| formula | space group | case | theory | remark | volume [Å³ per atom] | lab value |
|---|---|---|---|---|---|---|
| YCdIn2 | C2/m | - | DFT-HSE06 | - | 24.1 | - |
| ordered SrS₀.₅Se₀.₅ | No. 123 | -1.5% biaxial strain parallel to (110) | optB86b-vdW | - | 28.0 | - |
| arsenic triselenide | No. 166 | - | DFT (LDA) | - | 21.7 | As2Se3 (P21/c): volume = 25.62 Å³/atom (diffraction) |
| GaSiCN | No. 156 | - | DFT-r2SCAN | - | 10.8 | - |
| Cd₃SSe₂ | No. 156 | - | DFT (LDA) | - | 26.3 | - |
| VZrGe | No. 139 | - | DFT-PBEsol | - | 16.5 | - |
| Al₃GaNAs₃ | No. 160 | - | SevenNet-l3i5 (machine-learned potential) | - | 20.3 | - |
| MoNi | Pmma | - | optB88-vdW | - | 13.1 | - |
| ZnCs₂F₅ | No. 123 | - | MS-PBEl | - | 23.2 | - |
| WTi3N4 | Pmm2 | - | DFT-PBEsol | - | 9.6 | - |
| VTlBa₂O₆ | No. 87 | - | DFT-r2SCAN | doubtful | 14.0 | - |
| BiPb₂Sr | No. 123 | - | DFT (LDA) | - | 29.4 | - |
| ordered AlTlS₀.₅Se₁.₅ | No. 156 | -1% biaxial strain parallel to (0001) | DFT-PBEsol | - | 22.1 | - |
| InGa₃BBi₅ | No. 160 | - | PET-OMat-S (machine-learned potential) | - | 32.4 | - |
| Sb₂AsS₂ | No. 12 | - | HSE06+D3(BJ) | - | 22.5 | volume = 24.04 Å³/atom (diffraction) |
| ordered In₀.₅Al₀.₅N | No. 166 | - | DFT (LDA) | - | 10.2 | - |
| SnHf₂N | No. 160 | - | DFT-PBEsol | - | 16.3 | - |
| 1T-palladium ditelluride | - | +2% strain applied along the [112̄0] axis | rev-vdW-DF2 | - | 26.0 | unstrained PdTe2 (P-3m1): volume = 23.90 Å³/atom (113 K, diffraction) |
| In₆AsSb₅ | No. 25 | - | DFT-PBEsol | - | 33.5 | - |
| La2Ag3In | Cm | - | DFT-r2SCAN | - | 25.3 | - |
| RhSn2 | Fm-3m | +1% biaxial strain in the (001) plane | DFT-PBEsol | - | 21.2 | unstrained RhSn2 (I4/mcm): volume = 19.25 Å³/atom (diffraction) |
| SnCoSm₃ | No. 221 | - | PET-OMat-S (machine-learned potential) | - | 28.1 | - |
| ordered Sc₀.₂Ga₀.₆In₀.₂N | No. 44 | - | DFT-HSE06 | - | 10.4 | - |
| CoZr₂ | No. 140 | - | DFT-r2SCAN | - | 18.4 | volume = 18.62 Å³/atom (diffraction) |